Computed values

1. rhombohedral LaNiSiZn (space group R3m, #160): DFT-PBEsol resistivity at 300 K 44.9 μΩ cm
2. body-centered tetragonal In, under uniaxial strain of +2% in the [001] direction: DFT (r2SCAN) resistivity at 300 K 9.8 μΩ cm [experiment: unstrained In (I4/mmm): resistivity = 8 μΩ cm (293 K, bulk metal)]
3. tetragonal TaTiZn₄ (space group P4/mmm, #123): DFT-PBEsol resistivity at 300 K 11.8 μΩ cm
4. Lu2PdAl6 (space group P-3m1): DFT-PBEsol resistivity at 300 K 31.9 μΩ cm
5. Au4CuGa (space group Cmmm): DFT-PBEsol resistivity at 300 K 11.1 μΩ cm
6. trigonal CN₂TiV₂ (space group P3̄m1, #164): DFT-PBEsol (remark: doubtful) resistivity at 300 K 56.7 μΩ cm
7. tetragonal ScYZn₆ (space group P4/mmm, #123): DFT-PBEsol resistivity at 300 K 16.5 μΩ cm
8. MgTaCu2 (space group P4/mmm): DFT-PBEsol resistivity at 300 K 16.5 μΩ cm
9. tetragonal Mo₂NiTi₃ (space group P4/mmm, #123), constrained to the Ti₃Mo₂Al lattice: DFT (r2SCAN) resistivity at 300 K 48.5 μΩ cm
10. hexagonal ordered Hf₀.₅Zr₀.₅B₂ (space group P6/mmm, #191): DFT (r2SCAN) resistivity at 300 K 5.2 μΩ cm
11. In2AlP2As (space group P-3m1): DFT-PBEsol resistivity at 300 K 38.9 μΩ cm
12. tetragonal AuBaIn₃ (space group I4mm, #107): DFT-PBEsol resistivity at 300 K 17.7 μΩ cm
13. orthorhombic Mo₂N₂RuTi (space group Imm2, #44): DFT-PBEsol resistivity at 300 K 78.2 μΩ cm
14. rhombohedral MgPdSrZn (space group R3m, #160): DFT (r2SCAN) resistivity at 300 K 16.5 μΩ cm
15. rhombohedral PTeY₂ (space group R3̄m, #166): DFT-PBEsol resistivity at 300 K 21.6 μΩ cm
16. tetragonal Ni₂Si₂Zr (space group I4/mmm, #139), under uniaxial strain of +0.75% in the [001] direction: DFT-PBEsol resistivity at 300 K 12.2 μΩ cm
17. hexagonal Pt₂TeY₂ (space group P6̄m2, #187), constrained to the Y₂Ni₂Te lattice: DFT (r2SCAN) (remark: doubtful) resistivity at 300 K 107.3 μΩ cm
18. orthorhombic B₄NiZr (space group Cmmm, #65): DFT-PBEsol resistivity at 300 K 23.9 μΩ cm
19. Ba2NiZnAs2 (space group P-6m2): DFT-PBEsol (remark: doubtful) resistivity at 300 K 108.6 μΩ cm
20. hexagonal As₂GaTi₆ (space group P6̄2m, #189): DFT-PBEsol (remark: doubtful) resistivity at 300 K 36.3 μΩ cm
21. tetragonal HfMg₂Rh₄Zr (space group P4/mmm, #123): DFT (r2SCAN) resistivity at 300 K 12.1 μΩ cm
22. W4Mo2C3Si3 (space group P3m1): DFT-PBEsol resistivity at 300 K 61.3 μΩ cm
23. kotulskite (PdTe) (space group P63/mmc), +1.2% biaxial strain in the (10-10) plane: DFT-PBEsol resistivity at 300 K 24.9 μΩ cm [experiment: unstrained PdTe (NiAs-type hexagonal, P63/mmc): resistivity = 61.7 μΩ cm (single crystal, 300 K, four-probe resistivity)]
24. tetragonal AlTiW (space group I4mm, #107): DFT-PBEsol (remark: doubtful) resistivity at 300 K 86.8 μΩ cm